Computed values

According to HSE06, a fluorine substitutional on oxygen (F_{O}) (site 2 of 4) in MgZrTa₂O₈ (#3) (on 1 of 16 sublattice sites) has a calculated maximum bandgap in the neighbourhood of the Fermi energy of 4.089 eV, a calculated highest occupied to lowest unoccupied eigenvalue gap of 1.282 eV and a total spin moment per cell of 1 μ_B. According to MVS, hexagonal gallium phosphide has a calculated maximum bandgap in the neighbourhood of the Fermi energy of 2.091 eV and a calculated highest occupied to lowest unoccupied eigenvalue gap of 2.091 eV. Experiment gives GaP (P63mc) a band gap of 2.19 eV (nanostructure, film, 10 K, photoluminescence excitation). According to HSE06, Mg₂CdZnS₄ (#156) has a calculated maximum bandgap in the neighbourhood of the Fermi energy of 2.807 eV and a calculated highest occupied to lowest unoccupied eigenvalue gap of 2.807 eV. According to DD-r²SCANH, Lu2SiO5 (P21/c) has a calculated maximum bandgap in the neighbourhood of the Fermi energy of 7.732 eV and a calculated highest occupied to lowest unoccupied eigenvalue gap of 7.732 eV. Experiment gives Lu2SiO5 (C2/c) an optical gap of 6.6 eV (8 K). According to HSE06+D3(BJ), a tellurium substitutional on sulfur (Te_{S}) (site 5 of 6) in Mo₂SnS₆ (#156) (on 1 of 24 sublattice sites) has a calculated maximum bandgap in the neighbourhood of the Fermi energy of 0.457 eV and a calculated highest occupied to lowest unoccupied eigenvalue gap of 0.457 eV. At the DD-r²SCANH level, a cadmium substitutional on molybdenum (Cd_{Mo}) (4-fold site) in beta′-molybdenum(VI) oxide (on 1 of 8 sublattice sites) (remark: doubtful) shows a calculated maximum bandgap in the neighbourhood of the Fermi energy of 1.298 eV. In the lab, undoped MoO3 (α, orthorhombic) shows a band gap of 3.0 eV (bulk, approximate value). According to r2SCAN, a barium substitutional on gadolinium (Ba_{Gd}) (site 2 of 3) in monoclinic gadolinia (on 1 of 12 sublattice sites) has a calculated maximum bandgap in the neighbourhood of the Fermi energy of 3.524 eV and a calculated highest occupied to lowest unoccupied eigenvalue gap of 0.263 eV. In experiments on Gd2O3 (C2/m), the optical gap is 5.1 eV (roughly, at an unstated temperature, by electron energy-loss spectroscopy, on a thinned polycrystal). At the SOGGA level, a lead substitutional on tantalum (Pb_{Ta}) (3-fold site) in hexagonal perovskite Ba₅Ta₄O₁₅ (on 1 of 4 sublattice sites) shows a calculated maximum bandgap in the neighbourhood of the Fermi energy of 2.031 eV and a calculated highest occupied to lowest unoccupied eigenvalue gap of 0.000 eV. In experiments on undoped Ba5Ta4O15 (P-3m1), the band gap is 3.98 eV (powder, UV-vis diffuse reflectance). According to HSE06, Al6P5As (C222) has a calculated maximum bandgap in the neighbourhood of the Fermi energy of 2.143 eV and a calculated highest occupied to lowest unoccupied eigenvalue gap of 2.143 eV. At the r2SCAN level, an indium substitutional on lutetium (In_{Lu}) in scheelite lutetium phosphate (on 1 of 4 sublattice sites) shows a calculated maximum bandgap in the neighbourhood of the Fermi energy of 4.072 eV and a calculated highest occupied to lowest unoccupied eigenvalue gap of 4.072 eV. Measurements on undoped LuPO4 (I41/amd) find a band gap of 8.27 eV (approximate value). According to HSE06, MnPdO4 (P-1) has a calculated maximum bandgap in the neighbourhood of the Fermi energy of 1.312 eV, a calculated highest occupied to lowest unoccupied eigenvalue gap of 1.312 eV and a maximum local spin moment of 2.659 μ_B. According to CAM-B3LYP, In₂Ga₂As₃Sb (#25) has a calculated maximum bandgap in the neighbourhood of the Fermi energy of 1.755 eV and a calculated highest occupied to lowest unoccupied eigenvalue gap of 1.755 eV. At the HSE06 level, a sulfur substitutional on oxygen (S_{O}) (site 1 of 3) in InWO₄F (#12) (on 1 of 16 sublattice sites) shows a calculated maximum bandgap in the neighbourhood of the Fermi energy of 4.309 eV and a calculated highest occupied to lowest unoccupied eigenvalue gap of 4.309 eV. According to WC, vacancy-ordered double perovskite rubidium hexachlorozirconate (#225) has a calculated maximum bandgap in the neighbourhood of the Fermi energy of 3.454 eV and a calculated highest occupied to lowest unoccupied eigenvalue gap of 3.454 eV. According to DD-r²SCANH, silica (SiO₂) (#1) has a calculated maximum bandgap in the neighbourhood of the Fermi energy of 11.04 eV and a calculated highest occupied to lowest unoccupied eigenvalue gap of 11.04 eV. Measurements on SiO2 (phase not stated) find a band gap of 9.0 eV (300 K). According to HSE06, a neutral B vacancy (site 5 of 5) in AlB5P5As (Pm) (24-atom cell) has a calculated maximum bandgap in the neighbourhood of the Fermi energy of 0.296 eV and a calculated highest occupied to lowest unoccupied eigenvalue gap of 0.000 eV.